Simulation summary

Compound & Symmetry & Case & Theory & Result & expt. \\
\hline
Ca$_4$Po$_3$S & #221 & - & DFT (PBEsol) & lowest zone-center optical phonon frequency (negative if imaginary) -81.84 cm^-1; mean high-frequency relative permittivity 7.289; static refractive index n(0) averaged over directions 2.700; birefringence Δn (n$_e$ − n$_o$) 0.000 & - \\
ordered Sn$_{0.5}$Ge$_{0.5}$ & #187 & +0.75% uniaxial strain along [0001] & r2SCAN+SOC & near-Fermi-level density of states (DOS, window half-width ≈ 0.2 eV) 0.028 states/eV per atom; strain energy 0.589 meV per atom; σ (uniaxial, tension positive) 0.875 GPa & - \\
Cd$_3$Zn$_2$SeTe$_4$ & #119 & - & r2SCAN+rVV10 & average electron effective mass 0.10 m₀ & - \\
AgRh$_2$Si & #123 & - & r2SCAN meta-GGA & volume 14 Å3/atom & - \\
Bi$_2$O$_2$Se (bismuth oxyselenide) & #139 & +0.5% uniaxial strain along [100] & AM05 & volume 18 Å3/atom & unstrained Bi2O2Se (I4/mmm): volume = 18.49 Å³/atom (diffraction) \\
Ta$_2$O$_5$ (tantala) & #65 & - & HSE06 hybrid DFT & computed bandgap 3.7 eV & Ta2O5 (phase not stated): band gap = 4.2 eV (300 K) \\
Lu$_2$GaTe & #166 & - & DFT (PBEsol) & Debye temperature Θ$_D$ from the average sound velocity 213.5 K & - \\
Mg$_2$ZnSSe$_2$ & #44 & - & PET-OMat-S+D3(BJ) (machine-learned potential) & volume 24 Å3/atom & - \\